With GGA-PBEsol, we obtain for Ag<sub>5</sub>PS<sub>4</sub>Cl<sub>2</sub> in Amm2, orthorhombic an a-axis length of 7.306 Å, a b of 11.11 Å, a lattice constant c of 6.068 Å, a crystal density of 5.189 g cm⁻³, a ⟨d<sub>NN</sub>⟩ of 2.321 Å and a shortest center-to-vertex distance in the Ag coordination polyhedron of 2.461 Å. Measurements on Ag5PS4Cl2 (Amm2) find a = 7.44, b = 11.17, c = 6.3 Å (single crystal, 296 K, single-crystal X-ray diffraction, on the paper's own axes).
Calculations on MnFeCo<sub>2</sub>Pt<sub>2</sub>Ni<sub>2</sub> in P4/mmm, tetragonal (biaxial ε<sub>∥</sub> = +1.2%, (001) plane) with GGA-PBE yield an a-axis length of 3.821 Å, a lattice constant c of 13.89 Å, a crystal density of 12.05 g cm⁻³, a ⟨d<sub>NN</sub>⟩ of 2.522 Å, a shortest center-to-vertex distance in the Mn coordination polyhedron of 2.529 Å and a maximum distance from Mn to its first-shell neighbors of 2.702 Å.
Calculations on In<sub>4</sub>Te<sub>2</sub>SeS in P3m1, trigonal (biaxial ε<sub>∥</sub> = -1%, (0001) plane) with PBE+D3(BJ) yield an a-axis length of 4.097 Å, a lattice constant c of 16.88 Å, a crystal density of 5.588 g cm⁻³, a ⟨d<sub>NN</sub>⟩ of 2.712 Å, a shortest center-to-vertex distance in the Te coordination polyhedron of 2.799 Å and a maximum distance from Te to its first-shell neighbors of 2.804 Å.
Calculations on 1T-tin(IV) selenide in P-3m1, trigonal with PBE+D3(BJ) yield an a-axis length of 3.842 Å, a lattice constant c of 6.008 Å, a crystal density of 5.983 g cm⁻³, a ⟨d<sub>NN</sub>⟩ of 2.731 Å, a shortest center-to-vertex distance in the Se coordination polyhedron of 2.731 Å and a maximum distance from Se to its first-shell neighbors of 2.731 Å. Experiment gives it a = 3.811 Å (CdI2 type (C6)) and a density of 6.01 g/cm³ (trigonal).
With GGA-PBE, we obtain for InGa6AlN8 in P-42m (-2.4% biaxial strain in the (001) plane) an a-axis length of 4.483 Å, a lattice constant c of 9.401 Å, a crystal density of 5.908 g cm⁻³, a ⟨d<sub>NN</sub>⟩ of 1.950 Å, a shortest center-to-vertex distance in the N coordination polyhedron of 1.896 Å and a maximum distance from N to its first-shell neighbors of 2.119 Å.
Calculations on marcasite-type ruthenium diarsenide in Pnnm, orthorhombic with GGA-PBEsol yield an a-axis length of 5.431 Å, a b of 6.171 Å, a lattice constant c of 2.967 Å, a crystal density of 8.380 g cm⁻³ and a ⟨d<sub>NN</sub>⟩ of 2.435 Å. When RuAs2 (Pnnm) is measured, a = 5.428, b = 6.183, c = 2.969 Å (diffraction, on the paper's own axes) and the density is 8.25 g/cm³ (marcasite, from X-ray cell).
With PBE+D3(BJ), we obtain for CdI2-type titanium(IV) telluride an a-axis length of 3.695 Å, a lattice constant c of 6.374 Å, a crystal density of 6.677 g cm⁻³, a ⟨d<sub>NN</sub>⟩ of 2.748 Å, a shortest center-to-vertex distance in the Te coordination polyhedron of 2.748 Å and a maximum distance from Te to its first-shell neighbors of 2.748 Å. In the lab, it shows a = 3.766 Å (CdI2 type) and a density of 6.26 g/cm³ (CdI2 type, X-ray diffraction).
Calculations on Mg<sub>2</sub>Zn<sub>2</sub>S<sub>2</sub>SeTe in P1, triclinic (biaxial ε<sub>∥</sub> = -1%, (001) plane) with GGA-PBE yield an a-axis length of 6.632 Å, a b of 7.071 Å, a lattice constant c of 8.373 Å, a crystal density of 3.807 g cm⁻³, a ⟨d<sub>NN</sub>⟩ of 2.445 Å and a shortest center-to-vertex distance in the Zn coordination polyhedron of 2.352 Å.
Calculations on Li<sub>4</sub>Cd<sub>2</sub>PbSn in R-3m, rhombohedral with GGA-PBE yield an a-axis length of 4.800 Å, a lattice constant c of 23.54 Å, a crystal density of 6.135 g cm⁻³ and a ⟨d<sub>NN</sub>⟩ of 2.903 Å.
With r2SCAN+D3(BJ), we obtain for H<sub>2</sub>S (hydrogen sulphide) in P4<sub>2</sub>nm, tetragonal (remark: doubtful) an a-axis length of 4.600 Å and a lattice constant c of 4.039 Å.
With GGA-PBE, we obtain for YNb in Cm an a-axis length of 9.313 Å, a b of 6.001 Å, a lattice constant c of 6.039 Å, a crystal density of 6.152 g cm⁻³, a ⟨d<sub>NN</sub>⟩ of 2.903 Å and a β angle of the conventional unit cell of 119.3 deg.
With GGA-PBE, we obtain for InTe<sub>2</sub> in P-3m1, trigonal (biaxial ε<sub>∥</sub> = +2%, (001) plane) an a-axis length of 4.470 Å, a lattice constant c of 5.427 Å, a crystal density of 6.542 g cm⁻³, a ⟨d<sub>NN</sub>⟩ of 3.045 Å, a shortest center-to-vertex distance in the In coordination polyhedron of 3.045 Å and a maximum distance from In to its first-shell neighbors of 3.045 Å.
With rev-vdW-DF2, we obtain for SnO (stannous oxide) in Cmc2<sub>1</sub>, orthorhombic an a-axis length of 4.600 Å, a b of 5.151 Å, a lattice constant c of 12.12 Å, a crystal density of 6.231 g cm⁻³ and a ⟨d<sub>NN</sub>⟩ of 2.162 Å. As measured, it has a = 5, b = 5.72, c = 11.12 Å (diffraction, on the paper's own axes). As measured, SnO (tP4, P4/nmm) has a density of 6.45 g/cm³.
With PBE+D3(BJ), we obtain for TiMoSe<sub>4</sub> in P-6m2, hexagonal (uniaxially strained by -1.5% along [0001]) an a-axis length of 3.359 Å, a lattice constant c of 12.31 Å, a crystal density of 6.343 g cm⁻³, a ⟨d<sub>NN</sub>⟩ of 2.537 Å, a shortest center-to-vertex distance in the Mo coordination polyhedron of 2.540 Å and a maximum distance from Mo to its first-shell neighbors of 2.540 Å.
Calculations on ordered Mg<sub>0.5</sub>Zn<sub>0.5</sub>Cl<sub>2</sub> in P-4m2, tetragonal (uniaxially strained by +1% along [110]) with r2SCAN+D3(BJ) yield an a-axis length of 3.767 Å, a crystal density of 2.612 g cm⁻³, a ⟨d<sub>NN</sub>⟩ of 2.308 Å, a shortest center-to-vertex distance in the Zn coordination polyhedron of 2.285 Å, a maximum distance from Zn to its first-shell neighbors of 2.285 Å and an average lateral strain of -0.518 %.
With GGA-PBEsol, we obtain for InGaScAlO<sub>6</sub> in Cm, monoclinic (uniaxially strained by +3% along [010]) an a-axis length of 11.66 Å, a b of 3.194 Å, a lattice constant c of 6.441 Å, a crystal density of 5.105 g cm⁻³, a ⟨d<sub>NN</sub>⟩ of 1.924 Å and a shortest center-to-vertex distance in the O coordination polyhedron of 1.816 Å.
Calculations on Fe<sub>4</sub>CoNi in Pm, monoclinic with GGA-PBEsol yield an a-axis length of 2.429 Å, a b of 3.978 Å, a lattice constant c of 6.872 Å, a crystal density of 8.530 g cm⁻³, a ⟨d<sub>NN</sub>⟩ of 2.419 Å and a β angle of the conventional unit cell of 90.25 deg.
Calculations on W<sub>2</sub>MoO<sub>9</sub> in Cmmm, orthorhombic (biaxial ε<sub>∥</sub> = +1.5%, (001) plane) with GGA-PBE yield an a-axis length of 7.571 Å, a b of 13.09 Å, a lattice constant c of 3.823 Å, a crystal density of 5.329 g cm⁻³, a ⟨d<sub>NN</sub>⟩ of 1.925 Å and a shortest center-to-vertex distance in the Mo coordination polyhedron of 1.911 Å.
Calculations on Mg<sub>2</sub>VMn<sub>2</sub>O<sub>8</sub> in Pmn2<sub>1</sub>, orthorhombic with PBE+U yield an a-axis length of 5.868 Å, a b of 5.039 Å and a lattice constant c of 9.438 Å.
With GGA-PBE, we obtain for SnGeSi<sub>2</sub>O<sub>8</sub> in Immm, orthorhombic an a-axis length of 5.784 Å, a b of 6.208 Å, a lattice constant c of 6.380 Å, a crystal density of 5.444 g cm⁻³ and a ⟨d<sub>NN</sub>⟩ of 1.840 Å.
Calculations on Sc<sub>2</sub>In<sub>3</sub>GaN<sub>6</sub> in P4mm, tetragonal (uniaxially strained by -1.2% along [001]) with GGA-PBE yield an a-axis length of 3.262 Å, a lattice constant c of 13.59 Å, a crystal density of 6.754 g cm⁻³, a ⟨d<sub>NN</sub>⟩ of 2.204 Å, a shortest center-to-vertex distance in the Sc coordination polyhedron of 2.095 Å and a maximum distance from Sc to its first-shell neighbors of 2.350 Å.
Calculations on Cs<sub>2</sub>LiCoF<sub>6</sub> in P-3m1, trigonal with PBE+U yield an a-axis length of 6.371 Å and a lattice constant c of 5.091 Å.
Calculations on TbCoCd4 in P-62m with GGA-PBE yield an a-axis length of 10.01 Å and a lattice constant c of 4.371 Å.
With GGA-PBEsol, we obtain for MoIn<sub>4</sub> in Immm, orthorhombic (pressure: 2 GPa) an a-axis length of 4.670 Å, a b of 6.053 Å, a lattice constant c of 8.027 Å, a crystal density of 8.128 g cm⁻³, a ⟨d<sub>NN</sub>⟩ of 2.752 Å and an average nearest-neighbor distance at the 7-coordinate In site of 2.896 Å.